Simulation summary

Crystal	Space group	Case	experiment	Method	Remark	Result
AlBN2	#31	under 4 GPa	-	r²SCAN	-	volume 7.9 Å³ per atom
Sc2Se2Te	#71	-	-	PBEsol	doubtful	⟨ε_∞⟩ 12.47; orientationally averaged refractive index in the long-wavelength limit 3.531
chalcostibite CuSbS2	Pnma	+1.5% uniaxial strain along [100]	unstrained CuSbS2 (Pnma): thermal conductivity 1.5 W/(m K) (300 K)	r²SCAN	-	lowest q = 0 optical phonon frequency ν_opt (minus sign if imaginary) 34.72 cm⁻¹; lattice thermal conductivity at 300 K, averaged over x, y and z 3.022 W m⁻¹ K⁻¹; average κ_L at 300 K (isotopically pure) 3.030 W m⁻¹ K⁻¹
RbIBr2	R-3m	-	-	r²SCAN	-	heat of formation -1.21 eV per atom
ordered Zr0.75Ti1.25N	#44	-	-	HSE06	-	volume 13.5 Å³ per atom
Al2SnGeSe3S	#8	-	-	HISS	-	volume 24.1 Å³ per atom
Ni2Sn	#227	-	-	SevenNet-0 (machine-learned potential)	-	volume 14.1 Å³ per atom
Pt3Pd3Ge2Si	P-6	-	-	MS-PBEl	doubtful: it includes the strain energy of another functional's geometry	heat of formation -0.61 eV per atom
MgCuP	#216	-	-	PBEsol	-	hole effective mass m_h* harmonically averaged over directions 0.219 m_e; VRH shear modulus G 41.01 GPa; modulus of elasticity (Hill average) 106.4 GPa; elastic modulus C11 142.0 GPa; elastic modulus C12 60.27 GPa
GeSi4C4Sn	#82	-	-	vdW-DF2	-	hole effective mass m_h* harmonically averaged over directions 0.572 m_e; VRH shear modulus G 117.3 GPa; modulus of elasticity (Hill average) 270.4 GPa; elastic modulus C11 262.3 GPa; elastic modulus C12 52.04 GPa
W3Al2Si4	#5	-	-	r²SCAN	-	density ρ 9.535 g/cm3; average nearest-neighbour interatomic distance 2.537 angstrom; length of lattice vector a 4.686 angstrom; length of lattice vector b 8.154 angstrom; lattice parameter c 6.543 angstrom; lattice angle β of the conventional cell 90.17 °
W2Si	I4/mcm	-	-	RPA@r2SCAN	-	heat of formation -0.09 eV per atom
Ru5Al2	#166	-	-	LDA	-	magnetic moment 0.20 μ_B/atom
ZrGe3S2Se6	#6	-	-	HSE06+D3(BJ)	-	volume 22.0 Å³ per atom
Hf3S2SeTe3	#146	-2% equibiaxial strain in (0001)	-	r2SCAN+D3(BJ)	-	strain along the (0001) plane normal 1.014 %
KAs4O6Br	#191	-	volume 17.86 Å³/atom (diffraction)	HSE06	-	volume 18.5 Å³ per atom
magnesium aluminum oxide spinel	#227	ε = +2.4% along [111], all other strain components zero	unstrained MgAl2O4 (spinel, Fd-3m): static permittivity 8.3 (single crystal, 298 K)	r²SCAN	-	static k value 8.3
BaMnGe	#129	-3% equibiaxial strain in (100)	unstrained BaMnGe (P4/nmm): volume 26.93 Å³/atom (diffraction)	r²SCAN	doubtful: this method may have relaxed the cell to another structure than the given one	volume 30.3 Å³ per atom
ScZrNi4Al2	#187	-	-	PBEsol	-	bulk modulus 146 GPa
CsAsS2	#8	-	-	PBEsol	-	calculated VBM–CBM gap 0.79 eV
Mg3Zr	#65	-	-	HSE06	doubtful: it includes the strain energy of another functional's geometry	heat of formation 0.08 eV per atom
Ca4CdTe5	I4/mmm	-	-	PBEsol	-	volume 30.4 Å³ per atom
Zr3Co	#63	-	volume 19.83 Å³/atom (diffraction)	r²SCAN	-	volume 19.8 Å³ per atom
Sc3AgAl2	#123	constrained to the Sc3CuAl2 lattice	-	HSE06	without LO-TO splitting	ω_max(Γ) 310 cm⁻¹
Zr3CuAu5Al3	#44	-	-	PBEsol	without LO-TO splitting	ω_max(Γ) 265 cm⁻¹
AlGa2PSb2	I-4m2	on the lattice of AlGa2PAs2	-	r²SCAN	-	average nearest-neighbour interatomic distance 2.396 angstrom; mean bond length between the Sb site and its 4 nearest neighbours 2.490 angstrom
ordered Ba0.25Ca0.75Si2	#155	-	-	rev-vdW-DF2	doubtful: it includes the strain energy of another functional's geometry	heat of formation -0.36 eV per atom
Bi2Sb2S3Te3	#166	shear strain of +6.75% between the [1-100] and [0001] directions	-	PET-MAD-S 1.6+D3(BJ) (machine-learned potential)	-	strain energy 8.680 meV atom⁻¹; τ_shear 1.379 GPa
SrLi6F8	R-3	-	-	r²SCAN	-	lowest q = 0 optical phonon frequency ν_opt (minus sign if imaginary) 132.0 cm⁻¹; ⟨ε_∞⟩ 1.991; orientationally averaged refractive index in the long-wavelength limit 1.411; Δn (n_e − n_o) -0.003
TiIrRhCu	#216	-	-	HSE06	-	heat of formation -0.64 eV per atom
ordered Na1.5Li0.5Se	#115	-	-	SevenNet-l3i5+D3(BJ) (machine-learned potential)	-	VRH shear modulus G 14.34 GPa; modulus of elasticity (Hill average) 36.68 GPa; elastic modulus C11 48.10 GPa; elastic modulus C12 18.22 GPa; elastic modulus C13 16.90 GPa; elastic modulus C33 48.11 GPa
Be2ZnSSe2	#36	-	-	r²SCAN	-	calculated smallest valence-to-conduction band gap at the same k-point 3.944 eV